crystal  symmetry  system  theory  remark  result  experiment
Ba1 Ga2 Mg1 Pt2  C2/m  -  GAM  -  density of states within about 0.4 eV of the Fermi level 0.454 states/eV per atom  -
H1 I1 O1 Sr1(010) surface  Pnma  4.2 Å thick  r²SCAN  -  computed band gap 4.76 eV  -
Ag1 Al2 Cu4(100) surface  I4/mmm  6.0 Å thick  HSE  doubtful: it includes the strain energy of another functional's geometry  surface energy 1.45 J/m²  -
Al3 Ga1 In4 Sb8  P1  neutral vacancy on the In sublattice (VIn) (site 3 of 4), 32-atom simulation cell  GGA-PBEsol  -  computed widest gap near the Fermi level 0.244 eV; computed gap between filled and empty levels 0.000 eV  -
Co1 Fe1 Ni2(11-20) surface  P-3m1  4.9 Å thick  r2SCAN+rVV10  -  work function 4.45 eV  -
ZrTaC2  P3m1  neutral Zr vacancy (site 3 of 3), 36-atom cell, from the pure elements  GGA-PBEsol  -  defect formation energy 8.04 eV  -
TiTa2Ge2  P4/mbm  (100) surface, 6.7 Å film  HSE  -  density of states within about 0.2 eV of the Fermi level 0.671 states/eV per atom  -
As3 B2 In2 Sb1(010) surface  Cm  5.6 Å thick  optB88-vdW  -  work function 4.94 eV  -
trirutile-type nickel tantalate  -  -  r2SCAN+rVV10  -  computed widest gap near the Fermi level 2.376 eV; computed gap between filled and empty levels 2.376 eV  -
cesium bromodiiodide (CsI2Br)  Pnma  (001) surface, 9.7 Å thick  HSEsol  -  computed band gap 2.90 eV  -
ordered Al0.25In0.75O  Amm2  -  r²SCAN  -  bulk modulus 100 GPa  -
Mg2NiAg  Fm-3m  -  GGA-PBEsol  -  bulk modulus 84 GPa  -
Au4 Ca3 In2 Zn2  P-3m1  neutral In-on-Zn antisite (InZn), 33-atom simulation cell  r²SCAN  -  mean outward shift of the defect site's first shell of neighbours 0.061 Å; largest shift of a host atom 0.132 Å  -
Mo1 Ta2(100) surface  C2/m  12.0 Å thick  N12  -  work function 3.67 eV  -
alpha-tin selenide  Pnma  -  r2SCAN+rVV10  -  lattice constant a 11.63 Å; lattice constant b 4.137 Å; lattice constant c 4.535 Å; density 6.017 g/cm³; mean distance to the nearest neighbour 2.750 Å; mean distance from Sn to its 3 nearest neighbours 2.772 Å  a = 11.502, b = 4.153, c = 4.443 Å (alpha-SnSe, GeS type, orthorhombic Pnma, Pnma setting, powder x-ray diffraction, on the paper's own axes), density 6.2 g/cm³
GdPd2Si  Pnma  (100) surface, 7.3 Å film  GGA-PBEsol  -  net moment 1.82 μB per atom  -
P4 Pd1 Sr3  Immm  -  r²SCAN  -  lattice constant a 4.677 Å; lattice constant b 5.511 Å; lattice constant c 15.26 Å  -
Cs2 Mn1 P2 Se6  P21/c  As-for-Se substitution (AsSe) (site 2 of 3), 8.33% As-doped  r2SCAN+rVV10  -  net spin moment of the cell 9 μB; largest spin moment on one atom 4.552 μB  -
Co11 Cu3  P-6m2  -  EAM (force field)  -  elastic constant C44 57.98 GPa; Poisson's ratio (Hill average) 0.329  -
TiVCrMn  P4mm  (110) surface, 6.1 Å film  r²SCAN  doubtful: the cells may be in different spin or electronic states, so their differences needn't come from the stated change  distance between the film's outermost nuclei 4.437 Å; shortest distance between two atoms 2.486 Å  -
OsSi2  Cmce  (001) surface, 10.3 Å film  r²SCAN  -  surface energy 2.19 J/m²  -
Hf1 Se6 Ta1 Zr1  P3m1  Te-for-Se substitution (TeSe) (site 2 of 6), 1/24 substitution  r2SCAN+D3(BJ)  -  density of states within about 0.4 eV of the Fermi level 0.273 states/eV per atom  -
Ga3 Sr2  Fdd2  -  GGA-PBEsol  -  density of states within about 0.2 eV of the Fermi level 0.588 states/eV per atom; shear modulus (Hill average) 23.46 GPa; Young's modulus (Hill average) 58.98 GPa; Poisson's ratio (Hill average) 0.257; longitudinal speed of sound in a polycrystal 3.780 km/s; transverse speed of sound in a polycrystal 2.162 km/s  -
Au2 Ni1 Pd1 Sn4  P2/m  Al-for-Sn substitution (AlSn) (6-fold site), 1/16 substitution  r²SCAN  -  density of states within about 0.4 eV of the Fermi level 0.393 states/eV per atom  -